Computed values

GFN1-xTB (tight binding) run on niobium tungsten molybdenum sulfide (NbW₂MoS₈) in #156, Mo_W⁰ (site 1 of 2), 36-atom supercell finished: density of states within about 0.4 eV of the Fermi energy = 0.247 states/eV per atom
DFT (LDA) run on beta-Si3N4 in P63/m, (0001) surface, 7.3 Å film finished: calculated Eg^dir = 1.825 eV; vs expt.: bulk Si3N4 (Fd-3m): band gap = 5.05 eV